Computed values

Crystal; Symmetry; Case; measured; Functional; Result
K2O6SnTi; P4mm, No. 99; substitutional In on the Sn site (In_Sn), 1 out of 4; -; r2SCAN; "a-axis lattice constant 3.742 Å; lattice constant c 11.38 Å; mean dopant-site bond length (CN = 5) 2.092 Å; per-atom volume change ΔV/V0 1.008 %"
Heusler ErPd2Sn; -; -; a = 6.685 Å (diffraction); PBEsol; "a-axis lattice constant 6.674 Å; ρ_calc 11.14 g/cc; mean NN distance 2.890 Å; separation of the closest pair of atoms 2.890 Å"